DFT results

Within AM05, InAl2PAs2 (space group I-4m2) (-3% uniaxial strain along [110]) is found to have a computed bandgap energy of 1.11 eV. Ru3CN2 (space group Amm2) was studied in LAK (remark: doubtful: it includes the strain energy of another functional's geometry), where its ΔH_f equals 0.62 eV/atom. RbAlPH (space group P63mc) was studied in SCAN, where its electron effective mass equals 0.43 m_e. Within DFT-LDA, rutile (titanium(IV) oxide) is found to have a volume per atom of 10.1 Å³/atom. Experimentally, TiO2 (P42/mnm) has a volume of 10.38 Å³/atom (diffraction). Within rVV10, SbS2 (space group C2/m) (+1% biaxial strain in the (001) plane) is found to have a volume per atom of 24.7 Å³/atom. ordered GaSe₀.₇₅S₀.₂₅ (space group P6₃mc) was studied in rVV10, where its electron effective mass equals 0.10 m_e. Within SevenNet-l3i5 (machine-learned potential), Mg4RhNi (space group P4/mmm) is found to have a wavenumber of the lowest-lying optical phonon at the Brillouin zone centre (negative if imaginary) of 55.76 1/cm. Within GGA-PBEsol, Cd1 Hg1 Se8 Zn6 (space group P3m1) is found to have an incompressibility of 60 GPa. Al3 As1 Ga1 P1 Sb2 (space group Amm2) was studied in HSE, where its hole eff. mass (directional harmonic avg.) equals 0.207 m_e and its energy of mixing ΔE_mix (reference states: Ga₄PAsSb₂ and Al₄PAsSb₂, both in space group Amm2) equals 5.911 meV per atom. Al6 Ti1 (space group C2/m) was studied in r²SCAN, where its volume per atom equals 16.2 Å³/atom. Within PET-OMat-S (machine-learned potential), ordered SnS₀.₇₅Se₀.₂₅ (space group Pmmm) is found to have a frequency of the highest optical mode at Γ in the computed cell of 201.1 1/cm. As2 Au1 Cu1 Sr2 (space group P6̄m2) was studied in GGA-PBEsol (remark: without LO-TO splitting), where its highest optical phonon frequency at Γ equals 192 1/cm.